Simulation summary

| formula | symmetry | system | observed | method | remark | result |
|---|---|---|---|---|---|---|
| WSSe | P-6m2 | P-6m2 order with 7% unlike pairs | - | PET-OMAD-S+D3(BJ) (machine-learned potential) | - | ΔH<sub>f</sub> -0.79 eV atom⁻¹ |
| GaS | - | free-standing 2D crystal | - | HSE06@PBE | - | E<sub>vac</sub> − E<sub>VBM</sub> 6.80 eV |
| ZnMg<sub>3</sub>O<sub>4</sub> | R-3m | - | - | MACE-MPA-0 (machine-learned potential) | without LO-TO splitting | highest optical phonon frequency at Γ 579 cm^-1 |
| MoW<sub>2</sub>Ta<sub>2</sub> | Fmm2 | - | - | DFT (PBEsol) | - | mean atomic volume 16.3 Å3/atom |
| cubic TiPbO<sub>3</sub> | - | started as Pmmm | - | DFT (PBEsol) | - | calculated VBM–CBM gap 1.60 eV |
| GeSiCSn | R3m | +1.2% biaxial strain in the (10-10) plane | - | DFT (PBE) | - | D(E) averaged from about 0.2 eV below to about 0.2 eV above E<sub>F</sub> 0.244 states/eV per atom; energy difference ΔE with respect to the unstrained lattice 2.674 meV atom⁻¹; mean in-plane stress (negative in compression) 1.908 GPa |
| MgZnPF | P-6m2 | - | - | PBE+D3 | - | bulk elastic modulus 77 GPa |
| wurtzite SiGe | - | +1.5% biaxial strain in the (0001) plane | - | DFT (r2SCAN) | - | unit cell dimension a 3.972 angstrom; c-axis lattice parameter 6.443 angstrom; calculated density 3.799 g/cm^3; average distance from each atom to its closest neighbor 2.424 angstrom; min. Ge–1NN distance 2.424 angstrom; first-shell Ge bond distance (max.) 2.428 angstrom |
| W<sub>4</sub>PCl | P4mm | - | - | r²SCAN+rVV10 | - | calculated VBM–CBM gap 0.00 eV |
| Sn<sub>2</sub>CGe | P-4m2 | - | - | PET-OMat-S (machine-learned potential) | without LO-TO splitting | highest optical phonon frequency at Γ 448 cm^-1 |
| TaSi<sub>4</sub>C<sub>5</sub> | P3m1 | - | - | rev-vdW-DF2 | - | D(E) averaged from about 0.2 eV below to about 0.2 eV above E<sub>F</sub> 0.278 states/eV per atom |
| ZnO | - | - | a = 3.25, c = 5.206 Å, density 5.7 g/cm³ (zincite) | DFT (PBEsol) | - | unit cell dimension a 3.231 angstrom; c-axis lattice parameter 5.216 angstrom; calculated density 5.730 g/cm^3; average distance from each atom to its closest neighbor 1.970 angstrom; min. O–1NN distance 1.970 angstrom; first-shell O bond distance (max.) 1.977 angstrom |
| AlFeCo<sub>2</sub> | Cmcm | - | AlFeCo2 (alloy, Pm-3m): formation enthalpy -90 kJ/mol (298 K, high-temperature direct synthesis calorimetry) | PET-OMat-S (machine-learned potential) | - | ΔH<sub>f</sub> -0.34 eV atom⁻¹ |
| cubic perovskite AlLaO<sub>3</sub> | - | +2% biaxial strain in the (111) plane, other dimensions held | unstrained AlLaO3 (perovskite, R-3c): band gap 5.6 eV | DFT (PBEsol) | - | calculated minimum direct band gap 3.401 eV |
| TiSnSe4 | - | sheet, +4% biaxial strain in its plane | - | PET-MAD-S 1.6 (machine-learned potential) | - | energy difference ΔE with respect to the unstrained lattice 28.87 meV atom⁻¹; avg. in-plane σ<sub>2D</sub> (tension > 0) 2.701 N/m |
| InN | - | +1.5% biaxial strain in the (0001) plane, other dimensions held | unstrained InN (wurtzite, P63mc): band gap 0.7 eV (298 K, approximate) | DFT (PBEsol) | - | calculated VBM–CBM gap 0.00 eV |
| bütschliite CaK<sub>2</sub>C<sub>2</sub>O<sub>6</sub> | - | +4.5% uniaxial strain along [1-100] | - | HSE06@PBE | - | calculated VBM–CBM gap 6.48 eV |
| Zr<sub>2</sub>SrBaO<sub>6</sub> | Amm2 | - | - | DFT (PBE) | doubtful: it includes the strain energy of another functional's geometry | ΔH<sub>f</sub> -3.26 eV atom⁻¹ |
| MoSb | P6<sub>3</sub>/mmc | - | - | DFT (PBEsol) | - | mean atomic volume 20.8 Å3/atom |
| SiO<sub>2</sub> | I4/mmm | -3% uniaxial strain along [100] | unstrained SiO2 (quartz, P3121): band gap 9.0 eV (approximate) | HSE06@PBE | - | calculated VBM–CBM gap 7.21 eV |
| RuBi<sub>2</sub>PbO<sub>6</sub> | Pmm2 | - | - | SevenNet-0 (machine-learned potential) | doubtful: it relaxed to a cell whose proportions differ from the given one's by over 8% | ΔH<sub>f</sub> -0.97 eV atom⁻¹ |
| Mg<sub>4</sub>SeTe<sub>3</sub> | P3m1 | - | - | DFT (LDA) | - | static dielectric constant κ 7.9 |
| NiTiGe<sub>2</sub> | Pmn2<sub>1</sub> | -1.5% biaxial strain in the (001) plane | - | DFT (LDA) | - | mean atomic volume 13.6 Å3/atom |
| MgB2Br8 | P-3m1 | at 8 GPa | - | PBE+D3(BJ) | - | calculated VBM–CBM gap 1.47 eV |
| Zn<sub>3</sub>MgO<sub>4</sub> | Cm | -0.5% uniaxial strain along [001] | - | rigid-ion Morse (force field) | - | energy difference ΔE with respect to the unstrained lattice 0.088 meV atom⁻¹; σ (uniaxial, tension positive) -0.484 GPa |
| LiBO<sub>2</sub> | P2<sub>1</sub>/c | -0.75% uniaxial strain along [001] | LiBO2 (monoclinic, infinite BO2 chains, P21/c): a = 5.853, b = 4.346 Å (single crystal, P2_1/c setting, single-crystal XRD, on the paper's own axes); unstrained LiBO2 (P21/c): density 2.18 g/cm³ | DFT (PBEsol) | - | unit cell dimension a 5.860 angstrom; lattice parameter b 4.369 angstrom; c-axis lattice parameter 6.357 angstrom; calculated density 2.247 g/cm^3; average distance from each atom to its closest neighbor 1.498 angstrom; min. Li–1NN distance 1.931 angstrom |
| hcp Cu | P63/mmc | -2% biaxial strain in the (0001) plane | - | DFT (PBE) | - | lowest optical-branch frequency at the BZ center (negative for an imaginary mode) 95.47 cm^-1 |
| VWSe<sub>4</sub> | P-6m2 | -2.25% uniaxial strain along [1-100], other dimensions held | - | vdW-DF-cx | - | D(E) averaged from about 0.2 eV below to about 0.2 eV above E<sub>F</sub> 0.266 states/eV per atom; spin polarisation near the Fermi level -25.21 %; highest spin moment of any atom 0.917 μB |
| ZnSr<sub>2</sub>H<sub>6</sub> | I4/mmm | - | - | DFT (PBEsol) | - | lowest optical-branch frequency at the BZ center (negative for an imaginary mode) -149.3 cm^-1 |
| SnNCl | P3m1 | -2% uniaxial strain along [1-100] | - | HSE06@PBE | - | calculated VBM–CBM gap 1.97 eV |
| SnTiSr<sub>2</sub>O<sub>6</sub> | I4/m | -1.6% uniaxial strain along [001] | - | DFT (PBEsol) | - | unit cell dimension a 5.613 angstrom; c-axis lattice parameter 7.901 angstrom; calculated density 5.842 g/cm^3; average distance from each atom to its closest neighbor 2.082 angstrom; min. Sn–1NN distance 2.026 angstrom; first-shell Sn bond distance (max.) 2.058 angstrom |
| CoGe | P6<sub>3</sub>/mmc | - | - | DFT (PBE) | - | D(E) averaged from about 0.2 eV below to about 0.2 eV above E<sub>F</sub> 0.531 states/eV per atom; ⟨v<sub>F</sub>⟩ 5.244 10⁵ m/s |